Ti3Ag3Ir2 in R-3m
functional: hybrid DFT (HSE06)
computed band gap: 0.00 eV

Sc3CoCu2 in P4/mmm
functional: MACE-MPA-0 (machine-learned potential)
elastic constant C44: 42.26 GPa
Poisson's ratio (Hill average): 0.291
longitudinal speed of sound in a polycrystal: 5.211 km/s
transverse speed of sound in a polycrystal: 2.831 km/s
elastic Debye temperature: 368.5 K

PoCl2 in P4/mmm, started as Pmmm
functional: DFT-LDA
density of states within about 0.2 eV of the Fermi level: 0.529 states/eV per atom
mean Fermi velocity: 7.773 10⁵ m/s
shear modulus (Hill average): 9.45 GPa
Young's modulus (Hill average): 26.74 GPa
elastic constant C11: 99.51 GPa
elastic constant C12: 15.75 GPa

MoVPt2Se8 in P2
functional: r2SCAN+rVV10
remark: doubtful
formation energy: -0.53 eV per atom

Sr4Ag3Ga in Pmm2
functional: PET-MAD-S 1.6 (machine-learned potential)
bulk modulus: 32 GPa

U2Ir2In in P4/mbm
functional: DFT (PBEsol)
density: 16.23 g/cm³
mean distance to the nearest neighbour: 2.779 Å
lattice constant a: 7.598 Å
lattice constant c: 3.458 Å
mean distance from the Ir site to its 9 nearest neighbours: 2.871 Å
experiment: a = 7.596 Å (X-ray diffraction)

MgZrIrAl in F-43m
functional: DFT (r2SCAN)
computed band gap: 1.15 eV

tetragonal dimolybdenum boride in I4/mcm
functional: DFT-LDA
density of states within about 0.2 eV of the Fermi level: 0.685 states/eV per atom

CoSn4 in P4/nbm
functional: DFT (PBEsol)
volume: 21.6 Å³ per atom

SrCaIrPtSn4 in Amm2, +0.5% biaxial strain in the (001) plane
functional: DFT (r2SCAN)
density of states within about 0.2 eV of the Fermi level: 0.372 states/eV per atom
energy relative to the unstrained cell: 0.664 meV/atom
mean in-plane stress, positive in tension: 0.843 GPa

ZnGa2GeO6 in R3
functional: TASK
electron effective mass: 0.28 electron masses

Pd3Te8 in R-3, at 4 GPa
functional: DFT (PBEsol)
computed band gap: 0.00 eV

CeLi2Au3 in P4/mmm
functional: DFT-LDA
computed band gap: 0.00 eV

C26H26F2N2S3 in P-1
functional: DSH
computed smallest direct gap: 2.309 eV

TaRuCoGa in P-42m
functional: hybrid DFT (HSE06)
remark: doubtful: it includes the strain energy of another functional's geometry
formation energy: -0.58 eV per atom

ordered Ga0.4Al0.6As0.2Sb0.8 in Cm
functional: HLE17
hole mass (harmonic mean over directions): 0.135 m_e

BaTlO6I in P312
functional: MACE-MPA-0 (machine-learned potential)
shear modulus (Hill average): 24.09 GPa
Young's modulus (Hill average): 64.41 GPa
elastic constant C11: 130.5 GPa
elastic constant C12: 81.66 GPa
elastic constant C13: 31.01 GPa
elastic constant C33: 82.72 GPa

Co5GaAl4 in P4/mmm
functional: DFT (r2SCAN)
bulk modulus: 200 GPa

SnSi7C3Ge5 in R3m
functional: DFT (PBEsol)
formation energy: 0.33 eV per atom

YRh2GaSi in P4/nmm
functional: DFT (PBEsol)
elastic constant C33: 201.6 GPa
elastic constant C44: 49.97 GPa
Poisson's ratio (Hill average): 0.371
longitudinal speed of sound in a polycrystal: 5.269 km/s
transverse speed of sound in a polycrystal: 2.388 km/s
elastic Debye temperature: 314.0 K

Ta3SiC in Cmcm
functional: DFT (PBEsol)
volume: 14.0 Å³ per atom

TiMn2Te6 in P-3m1
functional: PBEsol+DMFT
largest lasting moment of a d shell in the paramagnet: 2.955 μB
largest instantaneous moment of a d shell: 3.216 μB

FeMnNi3 in Cmcm, at 2.5 GPa
functional: DFT (r2SCAN)
density of states within about 0.2 eV of the Fermi level: 0.496 states/eV per atom
spin polarisation near the Fermi level: -41.82 %
largest spin moment on one atom: 3.708 μB

K4WO5 in I4, -1% biaxial strain in the (110) plane
functional: PBEsol+D3(BJ)-ATM
computed band gap: 3.70 eV

KAlSnPbO6 in R3
functional: SCAN
remark: doubtful: it includes the strain energy of another functional's geometry
formation energy: -1.87 eV per atom

MgIn2HfO6 in R-3, -1% uniaxial strain along [1-100]
functional: optB88-vdW
electron effective mass: 0.34 electron masses

PtAuO2 in P2/m
functional: SevenNet-0 (machine-learned potential)
bulk modulus: 78 GPa

Zr3NbCN3 in Amm2
functional: hybrid DFT (HSE06)
remark: without LO-TO splitting
highest zone-center phonon: 653 cm⁻¹

Sn3S5Te in P31m
functional: rev-vdW-DF2
computed band gap: 0.77 eV

Au2NiSn in R3m
functional: DFT (r2SCAN)
volume: 18.4 Å³ per atom

V5RuFe4 in P4/mmm
functional: SevenNet-l3i5 (machine-learned potential)
bulk modulus: 209 GPa

Sc4TeSe5 in C2, +2.4% uniaxial strain along [100]
functional: DFT (PBEsol)
remark: doubtful
electron effective mass: 1.20 electron masses